| Formula | Space group | System | Method | Remark | Result | measured |
|---|---|---|---|---|---|---|
| CSiO4 | P21, #4 | - | GGA-PBE | - | conduction-band effective mass 0.85 m_e | - |
| Pt2ZnSn | F-43m, #216 | at 8 gigapascals | PET-OMAD-S (machine-learned potential) | - | volume 15 Å3/atom | - |
| ScGa2N3 | P3m1, #156 | constrained to the ScIn2N3 lattice | HSE06 hybrid DFT | - | calculated band-gap energy 1.8 eV | - |
| Cd4ZnSe5 | Imm2, #44 | - | r2SCAN meta-GGA | - | conduction-band effective mass 0.10 m_e | - |
| GaAlPSb | Pmm2, #25 | - | GGA-PBE | without LO-TO splitting | highest Γ-point phonon frequency 378 cm^-1 | - |
| YIn4N5 | I4/m, #87 | biaxial ε_∥ = -0.75%, (001) plane | PET-MAD-S 1.6 (machine-learned potential) | - | volume 13 Å3/atom | - |
| TiPbPBr | - | nanosheet, constrained to the ZrPbPBr lattice | GGA-PBE | - | D(E) averaged from about 0.2 eV below to about 0.2 eV above E_F 0.605 states/eV per atom; spin polarization near the Fermi level 16.35 %; largest single-site spin moment (m_max) 0.350 μ_B | - |
| WTi3Se5Te3 | P3m1, #156 | - | GGA-PBE | - | D(E) averaged from about 0.4 eV below to about 0.4 eV above E_F 0.526 states/eV per atom | - |
| PbZn2SeTe2 | Imm2, #44 | - | DFT-LDA | - | formation energy -0.2 eV per atom | - |
| magnesium oxide | Fm-3m, #225 | biaxial ε_∥ = -0.8%, (111) plane | rigid-ion Morse (force field) | - | volume 9 Å3/atom | unstrained MgO (Fm-3m): volume = 9.35 Å³/atom (300 K, diffraction) |
| titanium disulfide | - | nanosheet, constrained to the TiSe2 lattice | r2SCAN meta-GGA | - | electron affinity χ 5.7 eV | - |
| AuAg2In | Fm-3m | at 6 GPa | WC | - | D(E) averaged from about 0.2 eV below to about 0.2 eV above E_F 0.248 states/eV per atom; average Fermi velocity 14.16 10⁵ m/s | - |
| cadmium indium selenide | Fd-3m, #227 | constrained to the CdIn2S4 lattice | DFT-LDA | - | hole effective mass (harmonic mean over directions) 0.631 m_e | - |
| Al5GaN6 | P31m, #157 | under uniaxial strain of -4.5% in the [0001] direction | GGA-PBEsol | without LO-TO splitting | highest Γ-point phonon frequency 743 cm^-1 | - |
| CdVAsO6 | P-1, #2 | - | PET-MAD-S 1.6 (machine-learned potential) | - | lowest zone-center optical phonon frequency (negative if imaginary) 78.21 cm^-1 | - |
| In3GaP4 | Cm | -0.5% biaxial strain in the (100) plane | GGA-PBE | - | calculated smallest direct gap 0.510 eV | In0.75Ga0.25P (P63mc): band gap = 1.6 eV (nanostructure, 10 K, photoluminescence assigned to band-to-band emission) |
| In3Ga | Cmmm, #65 | at 1 gigapascals | GGA-PBE | doubtful | average Fermi velocity 10.32 10⁵ m/s | - |
| NbRh | Pmma, #51 | - | GGA-PBEsol | - | formation energy -0.4 eV per atom | - |
| InGaTe2 | - | nanosheet | HSE06@PBE | - | IP 5.8 eV | - |
| sodium iron trifluoride | Cmcm, #63 | - | GGA-PBE | - | volume 12 Å3/atom | volume = 11.95 Å³/atom (300 K, diffraction) |
| body-centered cubic molybdenum | - | - | DFT-LDA | - | D(E) averaged from about 0.2 eV below to about 0.2 eV above E_F 0.623 states/eV per atom; average Fermi velocity 8.095 10⁵ m/s; polycrystalline shear modulus in the Voigt-Reuss-Hill approximation 129.2 GPa; VRH-averaged elastic modulus E 338.2 GPa; stiffness matrix element C11 517.4 GPa; stiffness matrix element C12 183.6 GPa | shear modulus = 122 GPa (298 K), Young's modulus = 331 GPa (298 K), C11 = 463.7 GPa (single crystal, 273 K), C12 = 163 GPa (body-centered cubic, quoted earlier experiment) |
| SnGeSeTe | - | sheet, +1.6% uniaxial strain along a shortest lattice vector | rSCAN | doubtful | IP 4.0 eV | - |
| In4Ga3P6As | Cm, #8 | - | HSE06 hybrid DFT | - | calculated smallest direct gap 1.587 eV | - |
| HfPtS4 | P2/m | - | revTPSS | - | hole effective mass (harmonic mean over directions) 0.557 m_e | - |
| AgAuSc2O4 | P-6m2 | on the lattice of AgAuIn2O4 | HSE06 hybrid DFT | - | calculated band-gap energy 2.5 eV | - |
| Li2BiNbO6 | R-3 | - | GGA-PBEsol | - | conduction-band effective mass 0.70 m_e | - |
| cesium hexabromostannate | Fm-3m, #225 | - | PW91 | - | volume 39 Å3/atom | - |
| PbSn4SeTe4 | I4mm, #107 | - | GGA-PBE | - | formation energy -0.3 eV per atom | - |
| zinc-blende tin carbide | - | - | AM05 | - | volume 16 Å3/atom | - |
| BN | P-6m2 | +3% biaxial strain in the (0001) plane | rev-vdW-DF2 | - | lattice parameter along the a axis 2.586 Å; c 6.479 Å; density 2.197 g/cm3; mean nearest-neighbor separation 1.493 Å; minimum distance from B to its nearest neighbors 1.493 Å; distance from B to its farthest first-shell neighbor 1.493 Å | unstrained BN (phase not stated): density = 2.25 g/cm³ (ceramic, 0 to 5% porosity); unstrained BN (α, hexagonal, P-6m2): a = 2.504, c = 6.661 Å |
| silicon carbide | Pmma, #51 | - | GGA-PBE | - | D(E) averaged from about 0.2 eV below to about 0.2 eV above E_F 0.196 states/eV per atom; average Fermi velocity 8.067 10⁵ m/s | - |
| T-yttrium niobate | - | - | GGA-PBEsol | - | calculated smallest direct gap 4.014 eV | YNbO4 (C2/c): band gap = 4.1 eV (powder, absorption edge and luminescence excitation) |